- cubic VNi2Sb [Fm-3m, No. 225]: AM05 average DOS within approximately ±0.2 eV of the Fermi level 1.048 states/eV per atom, average v_F 1.997 10⁵ m/s, degree of spin polarisation around E_F 59.86 %, largest single-site spin moment (m_max) 1.351 μB
- trigonal AlGa2N3 [P3m1, No. 156], (0001)-plane biaxial strain: +1%: HSE06@PBE calculated E_g (direct) 3.368 eV; vs observed: AlGa2N3 (alloy, P63mc): band gap 4.09 eV (film, photoluminescence peak)
- trigonal Mo3WHf2N6 [P3m1, No. 156]: PBEsol average DOS within approximately ±0.4 eV of the Fermi level 0.352 states/eV per atom
- hexagonal SiC (silicon carbide) [P6_3/mmc, No. 194]: non-SCC DFTB (tight binding) volume per atom 12 Å³/atom; vs observed: SiC (R3m): volume 10.35 Å³/atom (diffraction)